Computed values

In₂AlGaO₆ (Cm) was studied in DD-r2SCANH, where its strong-absorption onset (α = 10 μm⁻¹) equals 5.908 eV, its power reflection coefficient at 589 nm equals 7.627 %, its n at 589 nm equals 1.763, its imaginary refractive index (589 nm) equals 0.000, its n at 193 nm equals 2.032 and its imaginary refractive index (193 nm) equals 0.267.
Within DFT-r2SCAN, the (0001) surface of Sc3Rh2 (P-3m1) (16.6 Å film) is found to have an average nearest-neighbour interatomic distance of 2.741 angstrom, a separation of the film's two opposite outermost atomic planes of 14.91 angstrom and a minimum nearest-neighbour distance of 2.717 angstrom.
Within DFT-PBEsol, Ir₂Co₅Ni₃ (Cm) is found to have a D(E) averaged from about 0.4 eV below to about 0.4 eV above E_F of 1.235 states/eV per atom, a spin polarisation of the electronic states near the Fermi level of -28.70 % and a largest atomic spin magnetic moment of 1.741 μB.
Measurements on Ba2BiTaO6 (R-3) find a band gap of 3.2 eV (film, 40 nm, optical absorption). Within DFT-HSE06, a Ru-on-Bi substitution (Ru_Bi) in monoclinic Ba₂BiTaO₆ (on 1 of 4 sublattice sites) is found to have a calculated largest E_g near the Fermi energy of 1.878 eV, a calculated energy separation between the highest filled and lowest empty states of 1.878 eV, a net spin magnetic moment per cell of 1 μB and a largest atomic spin magnetic moment of 0.697 μB.